Simulation summary

rev-vdW-DF2 run on 2H-MoTe₂, two-dimensional structure, 1 layer finished: m_e* = 0.58 m_e
PBEsol run on CoNiAl2 [Pmma], neutral Al-on-Ni antisite, 32-atom cell finished: maximum host-atom displacement = 0.145 Å
PBEsol run on ordered Sn₀.₅Ge₀.₅Te [P4/mmm, No. 123], neutral V_Ge, 32-atom cell finished: average outward displacement of the defect's nearest neighbors = 0.079 Å, maximum host-atom displacement = 0.080 Å
revPBE run on alpha-OPb [P4/nmm, No. 129], two-dimensional structure, 2 layers finished: electron affinity χ = 2.05 eV
MACE-MPA-0 (machine-learned potential) run on OS₃Zn₄ [P-43m, No. 215] finished: ΔH_f = -0.94 eV per atom
PBE run on 4H-GaSe, two-dimensional structure, 1 layer finished: calculated bandgap energy = 2.04 eV; vs measured: GaSe (P63mc): band gap = 3.5 eV (film, 1 layer, 77 K, scanning tunnelling spectroscopy)
revPBE+D3(BJ) run on ordered Ge₁.₅Si₁.₅N₄ [R-3m, No. 166], S_N (next to 3 Ge and 1 Si), 1 in 16 (remark: doubtful: it includes the strain energy of another functional's geometry) finished: substitution energy = 3.51 eV
PBE run on B₂MgO₆Sr₂ [C2/m, No. 12] finished: cell parameter a = 9.120 Å, lattice constant b = 5.187 Å, lattice parameter c = 6.201 Å, mass density = 4.095 g/cm³, mean nearest-neighbour (NN) spacing = 1.672 Å, ∠(a, c) of the conventional cell = 118.7 °; vs measured: a = 9.046, b = 5.158, c = 6.103 Å (single crystal, 113 K, single-crystal X-ray diffraction, on the paper's own axes)